Computed values

At the r2SCAN level, Sc₂InYN₄ [P4mm, No. 99] shows an average electron effective mass of 0.31 m0.
At the HSE06 level, BaCaO₂ [P4/mmm, No. 123] (remark: doubtful; without LO-TO splitting) shows an ω_max(Γ) of 357 cm^-1.
At the LC-ωPBE level, InGa₄N₅ [Imm2, No. 44] shows a computed band-gap energy of 7.39 eV. When InGa4N5 (alloy, P63mc) is measured, the band gap is 2.66 eV (film, 45 nm, band-edge photoluminescence peak).
At the r2SCAN+D3(BJ) level, AgO₂F₆ [P-1, No. 2] (at 1 GPa) shows a wavenumber of the lowest-lying optical phonon at the Brillouin zone centre (negative if imaginary) of 87.66 cm^-1.
According to optB86b-vdW, TaZr₂ [I4/mmm, No. 139] has a near-Fermi-level density of states (DOS, window half-width ≈ 0.2 eV) of 1.651 states/eV per atom.
According to vdW-DF2, Ba2AuCu [Fm-3m] has a near-Fermi-level density of states (DOS, window half-width ≈ 0.2 eV) of 0.966 states/eV per atom, an orientationally averaged unscreened plasma frequency of 5.037 eV and a ρ × λ (directional average) of 11.30 10⁻¹⁶ Ω m².
According to r2SCANh, NaRhS₂ [P-3m1, No. 164] has a computed Eg^dir of 2.096 eV.
According to MS0, La₃ZnCdSn₂ [Imm2, No. 44] has a near-Fermi-level density of states (DOS, window half-width ≈ 0.4 eV) of 0.806 states/eV per atom.
According to SevenNet-l3i5 (machine-learned potential), CsRb3Te2 [P-4m2] (remark: without LO-TO splitting) has an ω_max(Γ) of 74 cm^-1.
According to r2SCAN, MgNb2O6 [C2/m] (remark: without LO-TO splitting) has an ω_max(Γ) of 871 cm^-1. Experimentally, MgNb2O6 (Pbcn) has a highest zone-centre phonon of 906.8 cm⁻¹ (powder, doped, Raman).
According to HSE12s, Ca₂AgSi [Fm-3m, No. 225] has a computed band-gap energy of 0.00 eV.
At the PBEsol level, SbNO [Cc, No. 9] ((001) in-plane biaxial strain of -0.5%) shows an average volume per atom of 20.1 A^3/atom.